Computed values

When In substituting for Cd (In(Cd)) in tetragonal ordered Cd0.5Mg0.5Cl2 in No. 82 (1/5 substitution) is calculated with DFT (PBEsol), the calculated widest band gap in the vicinity of the Fermi level is 2.576 eV and the calculated occupied-unoccupied gap is 0.221 eV.
When In substituting for Sn (In(Sn)) in a sheet of stannic oxide (x_In = 8.33%) is calculated with PBE+D3(BJ), the calculated widest band gap in the vicinity of the Fermi level is 2.415 eV and the calculated occupied-unoccupied gap is 0.000 eV.
We ran DFT-LDA on a neutral missing Te atom (V(Te)) in rhombohedral MgPbSeTe in No. 160 (simulation box of 28 atoms) and found that its calculated widest band gap in the vicinity of the Fermi level is 0.417 eV and its calculated occupied-unoccupied gap is 0.417 eV.
When Sn substituting for Ga (Sn(Ga)) in rhombohedral ordered Ga0.5Al1.5O3 in No. 146 (1/4 substitution) is calculated with DFT (PBE), the calculated widest band gap in the vicinity of the Fermi level is 3.147 eV and the calculated occupied-unoccupied gap is 0.000 eV. In experiments on Ga0.5Al1.5O3 (alloy, R-3c), the band gap is 7.88 eV (film, XPS energy-loss onset).
We ran DFT-LDA on 6H-CdI2 in P3m1 and found that its calculated widest band gap in the vicinity of the Fermi level is 2.015 eV and its calculated occupied-unoccupied gap is 2.015 eV. Measurements on CdI2 (phase not stated) find a band gap of 3.1 eV (bulk).
We ran r2SCAN meta-GGA on a neutral missing Ba atom (V(Ba)) in cubic ordered Ba0.75Ca0.25H2 in No. 221 (simulation box of 48 atoms) and found that its calculated widest band gap in the vicinity of the Fermi level is 0.908 eV and its calculated occupied-unoccupied gap is 0.000 eV.
When rhombohedral Cd5ZnSe6 in No. 146 is calculated with B3LYP, the calculated widest band gap in the vicinity of the Fermi level is 1.997 eV and the calculated occupied-unoccupied gap is 1.997 eV.
When rhombohedral ordered Ge1.5Si1.5N4 in No. 166 is calculated with PBE0@PBE, the calculated widest band gap in the vicinity of the Fermi level is 3.510 eV and the calculated occupied-unoccupied gap is 3.510 eV.
We ran HSE06@PBE on tetragonal sodium tetrasulfide in No. 122 and found that its calculated widest band gap in the vicinity of the Fermi level is 3.073 eV and its calculated occupied-unoccupied gap is 3.073 eV.
When HfSnS4 in Imma is calculated with revPBE, the calculated widest band gap in the vicinity of the Fermi level is 0.392 eV and the calculated occupied-unoccupied gap is 0.392 eV.
We ran DFT (PBE) on a neutral Se antisite on the S site (Se(S)) (site 2 of 2) in trigonal Zn6S2Se3Te in No. 156 (simulation box of 36 atoms) (remark: doubtful) and found that its calculated widest band gap in the vicinity of the Fermi level is 0.392 eV.
We ran PBE+D3(BJ) on trigonal selenium (remark: doubtful: it relaxed to a cell whose proportions differ from the given one's by over 8%) and found that its calculated widest band gap in the vicinity of the Fermi level is 0.461 eV and its calculated occupied-unoccupied gap is 0.461 eV. When Se (P3121) is measured, the band gap is 1.8 eV (298 K).
When rock-salt rubidium bromide is calculated with HSE06 hybrid DFT, the calculated widest band gap in the vicinity of the Fermi level is 5.601 eV and the calculated occupied-unoccupied gap is 5.601 eV. Experiment gives RbBr (Fm-3m) a band gap of 7.4 eV (rocksalt).
When a neutral missing In atom (V(In)) (6-fold site) in trigonal Zn3In2S6 in No. 156 (simulation box of 33 atoms) is calculated with DFT-LDA (remark: doubtful: the moment doesn't fit the electron count, so bands are partly filled on this k-mesh), the calculated widest band gap in the vicinity of the Fermi level is 0.554 eV and the calculated occupied-unoccupied gap is 0.000 eV. Measurements on undoped Zn3In2S6 (P3m1) find a band gap of 2.74 eV (powder, diffuse reflectance).
We ran r2SCAN meta-GGA on S substituting for N (S(N)) (site 1 of 8) in monoclinic Ge5HfN8 in No. 6 (1/16 substitution) and found that its calculated widest band gap in the vicinity of the Fermi level is 1.247 eV and its calculated occupied-unoccupied gap is 0.000 eV.
When a neutral Li interstitial defect (Li(i)) in B1 barium sulphide (simulation box of 32 atoms) is calculated with PBE0, the calculated widest band gap in the vicinity of the Fermi level is 2.780 eV, the calculated occupied-unoccupied gap is 0.105 eV and the maximum local spin moment is 0.008 μB. Experimentally, undoped BaS (Fm-3m) has a band gap of 3.78 eV.
When N substituting for S (N(S)) in cubic PtSnS in No. 198 (1/8 substitution) is calculated with DFT (PBEsol), the calculated widest band gap in the vicinity of the Fermi level is 0.507 eV and the calculated occupied-unoccupied gap is 0.000 eV.
When pretulite (scandium orthophosphate) is calculated with HSEsol, the calculated widest band gap in the vicinity of the Fermi level is 6.549 eV and the calculated occupied-unoccupied gap is 6.549 eV. In the lab, it shows a band gap of 7.2 eV.
We ran DFT-LDA on a neutral missing N atom (V(N)) (next to 2 Ge, 1 Si and 1 Sn) in rhombohedral Ge4SnSiN8 in No. 160 (simulation box of 28 atoms) and found that its calculated widest band gap in the vicinity of the Fermi level is 0.404 eV and its calculated occupied-unoccupied gap is 0.000 eV.
When tetragonal barium selenide in No. 139 (at a (001) biaxial strain of -0.75%) is calculated with HSE03, the calculated widest band gap in the vicinity of the Fermi level is 2.441 eV and the calculated occupied-unoccupied gap is 2.441 eV. Measurements on unstrained BaSe (Fm-3m) find a band gap of 3.7 eV.
We ran DFT (PBEsol) on a sheet of BiSbTe3 and found that its calculated widest band gap in the vicinity of the Fermi level is 0.721 eV and its calculated occupied-unoccupied gap is 0.721 eV.
We ran HSE06 hybrid DFT on Cr substituting for Mn (Cr(Mn)) (site 1 of 2) in triclinic MgMn4O6 in No. 2 (1/12 substitution) and found that its calculated widest band gap in the vicinity of the Fermi level is 2.017 eV, its calculated occupied-unoccupied gap is 2.017 eV, its total spin magnetic moment of the cell is 3 μB and its maximum local spin moment is 3.904 μB.
We ran HSE06@PBE on a neutral missing Te atom (V(Te)) (site 2 of 2) in trigonal Zn6SSe3Te2 in No. 156 (simulation box of 36 atoms) and found that its calculated widest band gap in the vicinity of the Fermi level is 1.379 eV and its calculated occupied-unoccupied gap is 1.379 eV.
We ran DFT (PBE) on S substituting for N (S(N)) (site 3 of 4) in rhombohedral Ga2AlN3 in No. 146 (x_S = 16.7%) and found that its calculated widest band gap in the vicinity of the Fermi level is 1.842 eV and its calculated occupied-unoccupied gap is 0.000 eV. Measurements on Ga2AlN3 (alloy, P63mc) find a band gap of 4.09 eV (film, photoluminescence peak).
When a neutral Zn interstitial (Zn(i)) in trigonal ordered Mg0.5Zn0.5Se in No. 156 (simulation box of 36 atoms) is calculated with DFT (PBEsol), the calculated widest band gap in the vicinity of the Fermi level is 0.420 eV and the calculated occupied-unoccupied gap is 0.039 eV.
We ran r2SCAN meta-GGA on rhombohedral AlBAsSb in No. 160 and found that its calculated widest band gap in the vicinity of the Fermi level is 0.963 eV and its calculated occupied-unoccupied gap is 0.963 eV.
We ran mBJ on a substitutional Sb atom (Sb(C)) in rhombohedral carbon in No. 166 (biaxial ε_∥ = +0.5% on (111), doping level 1/32) and found that its calculated widest band gap in the vicinity of the Fermi level is 3.944 eV and its calculated occupied-unoccupied gap is 0.000 eV. When undoped C (diamond, Fd-3m) is measured, the band gap is 5.4 eV (0 K).
When a neutral missing In atom (V(In)) in hexagonal In2GaAlO6 in No. 187 (simulation box of 30 atoms) is calculated with DFT (PBEsol), the calculated widest band gap in the vicinity of the Fermi level is 1.934 eV and the calculated occupied-unoccupied gap is 0.000 eV.
We ran DFT (PBE) on orthorhombic Ga2Al2P3As in No. 38 and found that its calculated widest band gap in the vicinity of the Fermi level is 1.351 eV and its calculated occupied-unoccupied gap is 1.351 eV.
When orthorhombic lithium magnesium nitride in No. 62 is calculated with B3LYP, the calculated widest band gap in the vicinity of the Fermi level is 4.184 eV and the calculated occupied-unoccupied gap is 4.184 eV. In the lab, LiMgN (alloy, Fm-3m) shows a band gap of 3.3 eV.
We ran DFT (PBEsol) on Sb substituting for Ge in SiGeN2O in P21 (1 in 6) and found that its calculated widest band gap in the vicinity of the Fermi level is 1.350 eV and its calculated occupied-unoccupied gap is 0.368 eV.
When rhombohedral gallium trifluoride in No. 167 is calculated with HSE06@PBE, the calculated widest band gap in the vicinity of the Fermi level is 6.829 eV and the calculated occupied-unoccupied gap is 6.829 eV. Measurements on GaF3 (R-3c) find a band gap of 9.8 eV.